Crystal; Space group; Case; Functional; Remark; Ionization energy [eV]; observed
TlNaF2; R-3m, no. 166; (11-20) surface, 7.0-Å-thick slab; HSE06@PBE; -; 6.1; -
hexagonal diamond Si; P6_3/mmc, no. 194; (11-20) surface, H-capped slab of thickness 9.6 Å; PW91; -; 4.8; -
InAlSeTe; P3m1; sheet, 1 layer; rev-vdW-DF2; doubtful; 6.3; -
AgGaTe2; I-42d; (110) surface, 8.9 Å film; HSE06; -; 5.7; -
In2GaAs3; P3m1, no. 156; (11-20) surface, 6.3-Å-thick slab; r2SCAN; -; 5.2; -
sinoite (Si2N2O); -; (010) surface, 5.5-Å-thick slab; RPBE; -; 6.2; -
wurtzite AlP; P6_3mc, no. 186; (10-10) surface, 16.8-Å-thick slab; PBE0@PBE; -; 6.5; -
HfSeS; -; sheet; vdW-DF-cx; -; 5.9; -
HfSe2; P6_3/mmc, no. 194; sheet, 3 layers thick; PBE+D3(BJ); -; 5.9; -
PbGeAs2; Cm, no. 8; sheet, thickness 1 layer; PBE+D3(BJ); doubtful; 4.9; -
brookite TiO2; Pbca, no. 61; (010) surface, 9.3-Å-thick slab; r2SCAN; -; 8.2; TiO2 (phase not stated): ionisation energy = 7.3 eV
PbSe; Cmcm, no. 63; sheet, 2 layers thick; PBE; -; 4.3; -
WSeTe; P-3m1, no. 164; sheet, 4 layers thick; HSE06@PBE; -; 4.3; -
orthorhombic GeS; Pnma; sheet, 1 layer; LDA; doubtful: it relaxed to a cell whose proportions differ from the given one's by over 8%; 4.6; GeS (orthorhombic (GeS-type, Pnma)): ionisation energy = 5.7 eV (photoemission)
CdZnSeTe; R3m; (11-20) surface, 12.7 Å film; r2SCAN; -; 5.4; -
BiSbSeTe2; R3m, no. 160; sheet, 2 layers thick; PBE+D3; doubtful; 5.0; -